Computed values

Crystal & Space group & Functional & Volume [Å3/atom] & observed \\
\hline
Zr(HPO3)2 & P-3, No. 147 & r2SCAN+rVV10 & 12.3 & Zr(HPO3)2 (P-3m1): volume = 12.89 Å³/atom (diffraction) \\
K3CaMg2H9 & P-3m1, No. 164 & r2SCAN meta-GGA & 14.2 & - \\
KCd2AcF8 & I-4m2, No. 119 & r2SCAN meta-GGA & 15.3 & - \\
Mg3Au7 & C2/m & r2SCAN meta-GGA & 17.3 & - \\
NaNpCl5 & C2/c, No. 15 & r2SCAN+rVV10 & 29.8 & - \\
BaAl2Si2 & Pnma, No. 62 & r2SCAN meta-GGA & 23.4 & volume = 23.17 Å³/atom (90 K, diffraction) \\
Mg4MnO5 & C2/m, No. 12 & r2SCAN+U & 9.7 & - \\
MnZr4S8 & R-3m, No. 166 & r2SCAN meta-GGA & 21.4 & - \\